Calculated properties

Q: What does r2SCAN give for RbZn₂BO₃Cl₂ [R32]?
A: The density ρ is 2.939 g/cm^3, the average distance from each atom to its closest neighbor is 1.912 Å, the lattice constant a is 4.982 Å, the lattice parameter c is 27.28 Å and the mean radius of the first coordination shell around the chlorine site is 2.256 Å.
Experimentally, it has a = 4.961, c = 27.221 Å (single crystal, 293 K, single-crystal X-ray diffraction).

Q: What does PBE+D3(BJ) give for Tl₄O₃ [P2₁/m]?
A: The density ρ is 10.34 g/cm^3, the average distance from each atom to its closest neighbor is 2.384 Å, the lattice constant a is 7.637 Å, the lattice parameter b is 3.515 Å, the lattice parameter c is 10.96 Å and the β (conventional cell) is 109.2 deg.

Task: estimate the PBEsol result for wurtzite zinc sulfide [P6₃mc].
Answer: density ρ 4.203 g/cm^3, average distance from each atom to its closest neighbor 2.320 Å, lattice constant a 3.784 Å, lattice parameter c 6.209 Å and mean distance between the zinc site and the 4 closest atoms 2.321 Å
Experimentally, ZnS (P63mc) has a density of 4.09 g/cm³ (wurtzite 2H, X-ray density) and a = 3.82, c = 6.26 Å (wurtzite, 300 K).

Task: estimate the PBE result for Mn₃S₂Se [I4̄m2] (opposite spins on successive (100) layers).
Answer: density ρ 3.918 g/cm^3 and average distance from each atom to its closest neighbor 2.395 Å

Q: What does PBEsol give for ScYO3 [R32]?
A: The density ρ is 4.686 g/cm^3, the average distance from each atom to its closest neighbor is 2.144 Å, the lattice constant a is 5.552 Å, the lattice parameter c is 14.48 Å and the mean distance between the yttrium site and the 6 closest atoms is 2.264 Å.
When ScYO3 (perovskite, Pnma) is measured, the density is 4.931 g/cm³ (from unit-cell volume).

Q: What does PBE+D3(BJ) give for vanadium diselenide [P3̄m1] (remark: not the ground state)?
A: The density ρ is 6.151 g/cm^3, the average distance from each atom to its closest neighbor is 2.470 Å, the lattice constant a is 3.298 Å, the lattice parameter c is 5.984 Å and the mean distance between the vanadium site and the 6 closest atoms is 2.470 Å.
When it is measured, a = 3.356, c = 6.15 Å (C6).

Task: estimate the PBEsol result for rocksalt scandium phosphide.
Answer: density ρ 3.478 g/cm^3, average distance from each atom to its closest neighbor 2.627 Å, lattice constant a 5.254 Å and mean distance between the phosphorus site and the 6 closest atoms 2.627 Å
In the lab, it shows a density of 3.365 g/cm³ (NaCl type, powder, x-ray density) and a = 5.312 Å (NaCl type).

Q: What does PBEsol give for CoPtPdNi [Pmmm]?
A: The density ρ is 13.58 g/cm^3, the average distance from each atom to its closest neighbor is 2.602 Å, the lattice constant a is 3.592 Å, the lattice parameter b is 3.766 Å, the lattice parameter c is 3.789 Å and the mean distance between the cobalt site and the 12 closest atoms is 2.628 Å.